First-principles data

[HSE06] Ag2 Se1 Si1 Te2 (Cmc2₁, orthorhombic): calculated smallest direct gap = 1.437 eV
[MACE-MPA-0 (machine-learned potential)] Fe3 Re13 (Amm2, orthorhombic) (remark: without LO-TO splitting): highest zone-center phonon = 188 cm-1
[optB86b-vdW] Cd1 Cl6 Ge1 (R-3, rhombohedral), cell parameters taken from CdSnCl₆ (remark: doubtful): hole mass (harmonic mean over directions) = 2.169 m_e
[vdW-DF2] Ni3Se (Cmcm), on the lattice of Pd3Se: density of states within about 0.2 eV of the Fermi level = 1.631 states/eV per atom, spin polarisation near the Fermi level = -31.72 %, largest spin moment on one atom = 0.155 μB
[HISS+SOC] C₁₂H₁₂S₄ (C2/m, monoclinic), at a pressure of 4.5 GPa: calculated band gap = 2.9 eV
[PBEsol+U] Al1 F6 Ni1 Tl1 (P312, trigonal), (0001)-plane biaxial strain: +3.6%, cell clamped out of plane: magnetic moment = 0.2 μB/atom
[r²SCAN+D3(BJ)] F1 Hg1 (I4/mmm, tetragonal), at a pressure of 1 GPa (remark: without LO-TO splitting): highest zone-center phonon = 334 cm-1
[PBEsol] In3 Nb5 (Cmmm, orthorhombic): density = 9.026 g/cm³, mean distance to the nearest neighbour = 2.887 Å, lattice constant a = 8.910 Å, lattice constant b = 8.931 Å, lattice constant c = 3.741 Å, mean distance from the Nb site to its 12 nearest neighbours = 2.987 Å
[HSE12] Ag1 B1 C4 N4 (P-43m, cubic), +0.8% biaxial strain parallel to (001): onset of strong absorption (10 per μm) = 6.602 eV, reflectance at 589 nm = 4.830 %, refractive index at 589 nm = 1.563, extinction coefficient at 589 nm = 0.000, refractive index at 193 nm = 2.049, extinction coefficient at 193 nm = 0.003
[LDA] Ag3 Cu1 (Pm-3m, cubic): formation energy = 0.1 eV/atom
[r²SCAN+D3(BJ)] Mo2 Re2 S1 Se7 (Cm, monoclinic), +0.8% strain applied along the [001] axis: longest distance from S to its first shell of neighbours = 2.390 Å, mean transverse strain = -0.215 %
[r²SCAN] Al2 Co1 Cu1 Pt2 Ta2 (P-4m2, tetragonal): volume = 15 Å³/atom
[r²SCAN+D3(BJ)-ATM] C6 Cl2 N2 S4 (P2₁/c, monoclinic), at a pressure of 4 GPa: calculated band gap = 0.6 eV
[BEEF-vdW] Cu6Sn (R-3m): calculated band gap = 0.0 eV
[rev-vdW-DF2] Ga2 Sb2 Se3 Te3 (P2/m, monoclinic): volume = 28 Å³/atom
[SevenNet-0 (machine-learned potential)] Cu1 Li7 (Fm-3m, cubic): formation energy = 0.0 eV/atom
[r²SCAN+rVV10] Sn2As2Te5 (P-3m1), -0.5% biaxial strain in the (0001) plane: volume = 30 Å³/atom
[HSE06+D3] C₈H₁₉AlCl₂N₂ (P2₁, monoclinic): volume = 10 Å³/atom [expt.: volume = 9.81 Å³/atom (100 K, diffraction)]
[r²SCAN] hexagonal PtSn: elastic Debye temperature = 238.9 K
[LDA] Fe2 In3 (P-3m1, trigonal): lowest optical phonon at the zone centre (negative if imaginary) = 89.74 cm⁻¹
[PBEsol] AgCd2AlSe4 (Cm): volume = 26 Å³/atom
[HISS] Ge1 Rh8 (I4/mmm, tetragonal), (110)-plane biaxial strain: +3%, cell clamped out of plane: density of states within about 0.2 eV of the Fermi level = 0.868 states/eV per atom
[HSE06] Ba1 Ni1 O5 Yb2 (Immm, orthorhombic), +1.5% strain applied along the [001] axis (remark: 4f moments left out): magnetic moment = 0.2 μB/atom
[HSE06+D3] C₁₀H₁₄O₄Pt (P-1, triclinic), at a pressure of 2 GPa (remark: doubtful: two programs disagree under rVV10): hole mass (harmonic mean over directions) = 1.605 m_e